C14H8Se2 in Pbca, no. 61
functional: r2SCAN+D3(BJ)
average volume per atom: 11.3 Å³/atom
observed: volume 11.95 Å³/atom (293 K, diffraction)

C7H4BrNS in P21, no. 4
functional: HSE06+D3
theoretical band-gap energy: 3.44 eV

Zr4N5 in I4/m, no. 87, (001) plane strained biaxially by +0.8%
functional: r²SCAN
strain along the (001) plane normal: -0.624 %

Ni5PtCo in R3m, no. 160
functional: MACE-MPA-0 (machine-learned potential)
formation energy per atom: 0.04 eV per atom